Computed values

Crystal & Space group & Case & measured & Theory & Cell volume per atom [Å^3/atom] \\
\hline
tetragonal Bi2O2Se & I4/mmm & -3% uniaxial strain along [001] & unstrained Bi2O2Se (I4/mmm): volume 18.49 Å³/atom (diffraction) & PET-OMAD-S (machine-learned potential) & 17.8 \\